First-principles data

MgCr4S8 [#160] was studied in HSE06, where its theoretical electronic band gap equals 0.00 eV.

Within GGA-PBE, Sn3GeSi2N8 [Pm] (+1.5% biaxial strain in the (001) plane, other dimensions held) is found to have a theoretical electronic band gap of 1.03 eV.

Within HSE06, yttrium tantalate [#65] (on the lattice of ScTaO4) is found to have a theoretical electronic band gap of 4.43 eV. In experiments on unstrained YTaO4 (phase not stated), the optical gap is 5.2 eV (luminescence excitation spectrum).

tantala [#55] was studied in PBE0, where its theoretical electronic band gap equals 4.78 eV. Experimentally, Ta2O5 (phase not stated) has a band gap of 4.2 eV (300 K).

Ge2Si [#119] was studied in rev-vdW-DF2, where its theoretical electronic band gap equals 0.50 eV.

Sc3HfRu8 [R3m] was studied in PBE+rVV10L, where its theoretical electronic band gap equals 0.00 eV.

Within r²SCAN, IrPtGe2 [#31] (+0.8% biaxial strain in the (001) plane) is found to have a theoretical electronic band gap of 0.00 eV.

Within HSE06, Ga4P2AsSb [#38] (+3% uniaxial strain along [100]) is found to have a theoretical electronic band gap of 0.93 eV.

wolframite-type scandium tantalate (-1.5% uniaxial strain along [100]) was studied in GGA-PBEsol, where its theoretical electronic band gap equals 4.04 eV.

Within PBE+D3(BJ), Sn3Sb4 [#176] is found to have a theoretical electronic band gap of 0.00 eV.

Within GGA-PBE, AuInSeTe [P3m1] (at 2 GPa) is found to have a theoretical electronic band gap of 0.00 eV.

FeCoPdRu [Pmmm] (on the lattice of FeCoPdNi) was studied in GGA-PBE, where its theoretical electronic band gap equals 0.00 eV.

GeGaSb3Te7 [#156] was studied in HSEsol, where its theoretical electronic band gap equals 0.00 eV.

Within LDA, PbMgS2 [#187] is found to have a theoretical electronic band gap of 0.00 eV.

Ca2ScNbO6 [P4/mmm] was studied in WC, where its theoretical electronic band gap equals 1.35 eV.

Within r²SCAN+D3(BJ), InAl3Sb2As2 [Amm2] is found to have a theoretical electronic band gap of 0.70 eV.

Within GGA-PBEsol, KYTi2O6 [#121] (remark: doubtful) is found to have a theoretical electronic band gap of 2.11 eV.

Within r²SCAN, a sheet of PbO (+2% uniaxial strain along a shortest lattice vector) is found to have a theoretical electronic band gap of 3.18 eV.

WMoS4 [#187] (+3% biaxial strain in the (0001) plane) was studied in HSE06@PBE, where its theoretical electronic band gap equals 0.97 eV. As measured, unstrained WMoS4 (alloy, P63/mmc) has a band gap of 1.4 eV (photoluminescence at ambient conditions).

Within HSE06, CdZnSe2 [P-4m2] is found to have a theoretical electronic band gap of 2.04 eV. As measured, CdZnSe2 (alloy, F-43m) has a band gap of 2.1 eV (experimental value quoted from Adachi's 2009 compilation).

Within MS2, PTO [#38] is found to have a theoretical electronic band gap of 2.41 eV.

brookite TiO2 [Pbca] was studied in GGA-PBE, where its theoretical electronic band gap equals 2.36 eV. Experiment gives it a band gap of 3.0 eV (brookite).

Within HSE06, TlNbO4 [#65] is found to have a theoretical electronic band gap of 2.72 eV.

Within r²SCAN, SnSiGe2 [P-4m2] (-1% biaxial strain in the (001) plane) is found to have a theoretical electronic band gap of 0.30 eV.

LaAgZnAs2 [#156] (+3.6% shear strain between [1-100] and [0001]) was studied in GGA-PBEsol, where its theoretical electronic band gap equals 0.29 eV.

Within GW (G₀W₀@PBE), CsAu3AsCl [P3m1] is found to have a theoretical electronic band gap of 1.00 eV.

InGaAs2 [#156] (-0.5% biaxial strain in the (0001) plane) was studied in GGA-PBEsol, where its theoretical electronic band gap equals 0.00 eV. In experiments on Ga0.5In0.5As (alloy, F-43m), the band gap is 0.72 eV (polycrystal, 300 K, direct, n = 5e16 to 2.5e18 cm-3, photoconductivity).

SrCaTiZrO6 [F-43m] (on the lattice of SrCaHfZrO6) was studied in r²SCAN, where its theoretical electronic band gap equals 2.72 eV.

A sheet of Ta3CrSe8 was studied in GGA-PBE, where its theoretical electronic band gap equals 0.00 eV.

2H-SnS2 [P-3m1] (-2.4% biaxial strain in the (0001) plane) was studied in HSE06, where its theoretical electronic band gap equals 2.17 eV. As measured, unstrained SnS2 (P-3m1) has a band gap of 2.34 eV (indirect absorption edge at 5-300 K).

zinc-blende ZnTe (-3% biaxial strain in the (110) plane) was studied in PBE0@PBE, where its theoretical electronic band gap equals 2.62 eV. In experiments on unstrained ZnTe (F-43m), the band gap is 2.26 eV.

NaNbS2 [#194] was studied in PBE0@PBE, where its theoretical electronic band gap equals 1.63 eV.